First-principles data

When tetragonal Ti<sub>2</sub>ZrSi<sub>3</sub> (I4/mmm) is calculated with SevenNet-l3i5 (machine-learned potential), the formation enthalpy is -0.36 eV per atom.
We ran HSE12s on MgNi2 (Pnma) and found that its mean atomic volume is 12.3 Å3/atom. Experimentally, MgNi2 (P63/mmc) has a volume of 13.29 Å³/atom (diffraction).
When monoclinic C<sub>4</sub>F<sub>12</sub>O<sub>5</sub>Sb<sub>2</sub> (C2/c) is calculated with r2SCAN+D3(BJ) (remark: without LO-TO splitting), the ω<sub>max</sub>(Γ) is 1662 cm⁻¹.
When PdCrSe4 (P2/m) (no spin) is calculated with rev-vdW-DF2, the mean atomic volume is 19.7 Å3/atom.
When tetragonal MoZr<sub>8</sub> (I4/mmm) is calculated with r2SCAN meta-GGA, the a is 10.84 Å, the lattice parameter c is 3.394 Å, the density ρ is 6.871 g/cc and the average nearest-neighbor distance is 2.963 Å.
When rhombohedral TiV<sub>4</sub>C<sub>5</sub> (R-3m) ((0001) plane strained biaxially by -1%) is calculated with r2SCAN+D3(BJ), the mean density of states in a window of roughly ±0.2 eV centred on E<sub>F</sub> is 0.398 states/eV per atom, the energy relative to the unstrained structure is 3.865 meV per atom and the mean in-plane stress σ<sub>∥</sub> (positive = tensile) is -7.042 GPa.
When trigonal TiCrMo<sub>2</sub>N<sub>4</sub> (P-3m1) is calculated with BLYP, the mean atomic volume is 10.0 Å3/atom.
We ran DFT (PBEsol) on orthorhombic SbGaO<sub>3</sub> (Pnma) (using the SbInO<sub>3</sub> cell parameters) and found that its optical absorption threshold at 10 per micron is 2.539 eV, its reflectance at 589 nm is 25.64 %, its refractive index n (λ = 589 nm) is 3.051, its imaginary part of the refractive index at 589 nm is 0.045, its refractive index n (λ = 193 nm) is 2.113 and its imaginary part of the refractive index at 193 nm is 1.797.
We ran r2SCAN meta-GGA on tetragonal SnCu<sub>4</sub>Mg<sub>3</sub> (I4/mmm) and found that its incompressibility is 84 GPa.
When orthorhombic ZnMg<sub>2</sub>As<sub>2</sub> (Ibam) (+3% [001] uniaxial strain, lateral dimensions fixed) is calculated with r2SCAN meta-GGA, the average nearest-neighbor distance is 2.598 Å, the shortest bond length from As to its first coordination sphere is 2.547 Å and the maximum first-shell bond length around arsenic is 2.943 Å.
When monoclinic WZrS<sub>4</sub> (P2/m) is calculated with HSE06+D3(BJ), the theoretical bandgap is 0.00 eV.
We ran DFT (PBEsol) on hexagonal BiInCoNi<sub>3</sub> (P-6m2) and found that its incompressibility is 156 GPa.